Q: What does DFT-HSE06 give for XeNO3F in P21/c?
A: The calculated minimum direct band gap is 4.44 eV.

Task: estimate the DFT-HSE06 result for ilmenite-type zinc metastannate.
Answer: calculated minimum direct band gap 3.44 eV
In the lab, it shows an optical gap of 3.7 eV (at an unstated temperature, by optical absorption).

Task: estimate the DFT-HSE06 result for chalcopyrite lithium gallium telluride.
Answer: calculated minimum direct band gap 2.64 eV and calculated band gap with SOC 2.24 eV
Measurements on it find a band gap of 2.31 eV (chalcopyrite).

Q: What does DFT-HSE06 give for stannite Cu2ZnGeTe4?
A: The calculated minimum direct band gap is 0.53 eV and the calculated band gap with SOC is 0.17 eV.

Q: What does r2SCAN+D4 give for hafnium trisulfide in No. 11?
A: The calculated minimum direct band gap is 1.52 eV.
Experimentally, HfS3 (monoclinic ZrSe3-type, P21/m) has a smallest direct gap of 2.3 eV (nanostructure, UV-vis-NIR absorption).

Q: What does DFT-HSE06 give for beta-zinc oxalate?
A: The calculated minimum direct band gap is 5.20 eV.

Q: What does r2SCANh give for PbBi4Si5O18 in Pm?
A: The calculated minimum direct band gap is 3.30 eV, the calculated band gap with SOC is 3.20 eV, the density is 6.04 g/cm^3 and the energy relative to competing phases is 52 meV/atom.

Q: What does DFT-HSE06 give for LiSi2N3 in No. 36?
A: The calculated minimum direct band gap is 6.99 eV.

Q: What does DFT-HSE06 give for ScGa(BO3)2 in R-3?
A: The calculated minimum direct band gap is 6.73 eV.

Q: What does DFT-HSE06 give for Zn2GeS4 in No. 82?
A: The calculated minimum direct band gap is 3.11 eV, the density is 3.75 g/cm^3 and the energy relative to competing phases is 32 meV/atom.

Q: What does DFT-HSE06 give for sodium zinc diphosphate in No. 14?
A: The calculated minimum direct band gap is 6.29 eV.

Q: What does DFT-HSE06 give for lanthanum copper tungsten oxide (LaCuW2O8) in No. 2?
A: The calculated minimum direct band gap is 2.98 eV, the calculated band gap with SOC is 2.88 eV, the density is 7.05 g/cm^3 and the energy relative to competing phases is 10 meV/atom.

Q: What does DFT-HSE06 give for CuAuAl2O4 in P-6m2?
A: The calculated minimum direct band gap is 2.83 eV.

Task: estimate the DFT-HSE06 result for mercury beryllium telluride (Hg3BeTe4) in No. 121.
Answer: calculated minimum direct band gap 0.86 eV and calculated band gap with SOC 0.56 eV

Q: What does DFT-HSE06 give for Rb2TcI4Br2 in No. 139?
A: The calculated minimum direct band gap is 1.86 eV and the calculated band gap with SOC is 1.74 eV.

Task: estimate the r2SCANh result for NaCuTe in P4/nmm.
Answer: calculated minimum direct band gap 1.82 eV, calculated band gap with SOC 1.63 eV, density 5.26 g/cm^3 and energy relative to competing phases 13 meV/atom